monoclinic Hf6Ni2CO (space group C2/m) | PBEsol | calculated band gap 0.00 eV
trigonal PtNi2Cu3(11-20) surface (space group P3m1), d_slab = 3.9 Å | r2SCAN | calculated band gap 0.00 eV
hexagonal La3CrAl3Ge2 (space group P-62m) | HSE06 | calculated band gap 0.00 eV
tetragonal Ta2WO6(001) surface (space group P4_2/mnm), d_slab = 8.5 Å | HSE06 | calculated band gap 0.00 eV
monoclinic In2AlSb3(010) surface (space group Cm), d_slab = 8.6 Å | HSE12s+SOC | calculated band gap 0.00 eV
CaMgY2, (110)-oriented film, ~8 Å thick, indexed on the ordered crystal's axes | EV93 | calculated band gap 0.00 eV
Mn2Zr2CGe2 (space group I4/mmm), (100) surface, 9.5 Å film | r2SCAN | calculated band gap 0.00 eV
MgAg2Zn (space group Fm-3m), (110) surface, 4.5 Å film | HSE06 | calculated band gap 0.00 eV
HgBiAs (space group P3m1) | LDA | calculated band gap 0.00 eV
orthorhombic RuPdGeSi(010) surface (space group Pmn2_1), d_slab = 11.3 Å | HSE06 | calculated band gap 0.00 eV
NbRuRhAl, (110)-oriented film, t ≈ 8 Å, outermost Al atoms replaced with Ga | HSEsol | calculated band gap 0.00 eV
orthorhombic ordered K0.6Na0.4I (space group Immm) | HSE12s | calculated band gap 4.68 eV
cubic HfNbMnCo(110) surface (space group F-43m), d_slab = 4.3 Å | HSE06 | calculated band gap 0.00 eV
La2ZnPtO6 (space group P21/c), (010) surface, 11.4 Å film | vdW-DF | calculated band gap 0.59 eV
In2S2Se (space group C2/c), (001) surface, 14.9 Å film | HSE06 | calculated band gap 1.55 eV
monoclinic Fr6H2Br3F (space group Cm) | DD-r2SCANH+SOC | calculated band gap 5.02 eV
tetragonal GeSc2Te4(100) surface (space group I-4m2), d_slab = 5.9 Å | r2SCAN | calculated band gap 0.94 eV
orthorhombic BrI (space group Cmcm) | DD-PBE0 | calculated band gap 1.90 eV
tetragonal Cu2CoBr4(101) surface (space group I-42m), d_slab = 9.9 Å | HSE06 | calculated band gap 2.88 eV
PtSi2 (space group Pnnm) | HISS | calculated band gap 0.00 eV
monoclinic ordered Sn0.8Ge0.2SSe (space group Cm) | HSE06+D3 | calculated band gap 1.45 eV
Cd2OS (space group I-42d) | HSE06 | calculated band gap 1.34 eV
monoclinic IrRu4Ni3 (space group P2/m) | HSE12 | calculated band gap 0.00 eV
Sr3Co2O4Cl2, (101)-oriented film, t ≈ 8 Å, outermost Co atoms replaced with Fe | PBEsol+DMFT | calculated band gap 1.86 eV
orthorhombic ordered Mg0.5Zn0.5S(100) surface (space group Pmn2_1), d_slab = 11.7 Å | HSE03 | calculated band gap 3.83 eV
tetragonal CaNi4Sn2(101) surface (space group I4/mcm), d_slab = 5.4 Å | r2SCAN | calculated band gap 0.00 eV
triclinic Hf2ZrSnSe3S5 (space group P1) | rev-vdW-DF2 | calculated band gap 0.00 eV
monoclinic Mg2Pd3AuZn10 (space group Cm) | HSE12s+SOC | calculated band gap 0.00 eV
orthorhombic Rb2PdCl3I(110) surface (space group Amm2), d_slab = 10.3 Å | HSE06 | calculated band gap 2.53 eV
ZrSe2 (space group P-6m2), sheet, 3 layers | HSE03 | calculated band gap 0.39 eV [experimental value: ZrSe2 (P-3m1): band gap 1.1 eV (film, doped, 1 layer, 300 K, ARPES)]
tetragonal ordered Hg0.2Zn0.8Te(100) surface (space group I-4m2), d_slab = 6.5 Å | HSEsol | calculated band gap 2.06 eV
tetragonal NaAcPb2Se4 (space group I-4m2) | HSE06 | calculated band gap 1.52 eV